DFT (r2SCAN) run on BaAgO4 (P-1) finished: volume per atom = 16 Å³ per atom
hybrid DFT (HSE06) run on ordered In0.75Ga0.25As0.25P0.25Sb0.5 (Cm) finished: volume per atom = 29 Å³ per atom
vdW-DF3-opt1 run on TiPt2SSe5 (P3m1) finished: volume per atom = 20 Å³ per atom
DFT (PBEsol) run on ordered Cs0.75K0.25Au (Pm-3m) finished: volume per atom = 43 Å³ per atom
DFT (r2SCAN) run on zircon-type GdVO4 finished: volume per atom = 14 Å³ per atom [expt.: volume = 13.86 Å³/atom (293 K, diffraction)]
optPBE-vdW run on zinc-blende BP (F-43m), -2% uniaxial deformation along [110] finished: volume per atom = 12 Å³ per atom [expt.: unstrained BP (F-43m): volume = 11.77 Å³/atom (diffraction)]
hybrid DFT (HSE06) run on VNi (P4/mmm) finished: volume per atom = 11 Å³ per atom
MACE-MPA-0+D3(BJ) (machine-learned potential) run on CsCuSe (Cmcm), +2.4% uniaxial strain along [100] finished: volume per atom = 36 Å³ per atom
OFR2 run on Hf2GaN (R3m), at a pressure of 7.5 GPa finished: volume per atom = 15 Å³ per atom
TM run on Hg5S2Se2Te (R3m) finished: volume per atom = 29 Å³ per atom
optB88-vdW run on TiSn2Se6 (C2/m), (001) biaxial strain, ε = -3% finished: volume per atom = 25 Å³ per atom
HSE12s run on ZrRh2Au (P4/mmm) finished: volume per atom = 16 Å³ per atom
DFT (PBEsol) run on stannite-type Cu2HgSiTe4 finished: volume per atom = 27 Å³ per atom
PET-MAD-S 1.6 (machine-learned potential) run on PdTeSe (Pmn21) finished: volume per atom = 24 Å³ per atom
HSEsol run on Cs2SrMnI6 (Fm-3m) finished: volume per atom = 44 Å³ per atom
DFT (PBEsol) run on InAl2As2P (Pm) finished: volume per atom = 24 Å³ per atom
GFN1-xTB (tight binding) run on ordered BeSe0.4Te0.6 (I-4m2) finished: volume per atom = 20 Å³ per atom
hybrid DFT (HSE06) run on ordered CdSi0.5Ge0.5P0.5Sb0.5As (P1) finished: volume per atom = 25 Å³ per atom
SevenNet-0 (machine-learned potential) run on Mg2Zn4S3Se3 (P2/m) finished: volume per atom = 19 Å³ per atom
DFT (r2SCAN) run on FrBe2BO3F2 (R32), -2% biaxial strain in the (0001) plane finished: volume per atom = 14 Å³ per atom
rigid-ion Morse (force field) run on rock-salt SrO (Fm-3m), +1.5% uniaxial strain along [001] finished: volume per atom = 17 Å³ per atom [expt.: unstrained SrO (Fm-3m): volume = 17.01 Å³/atom (diffraction)]
MS-PBEl run on ordered GaSb0.75P0.25 (P-43m) finished: volume per atom = 27 Å³ per atom
MACE-MPA-0 (machine-learned potential) run on Y2SbSe (P4/mmm) finished: volume per atom = 27 Å³ per atom
DFT (r2SCAN) run on Sc2Au3Cu (P4mm) finished: volume per atom = 18 Å³ per atom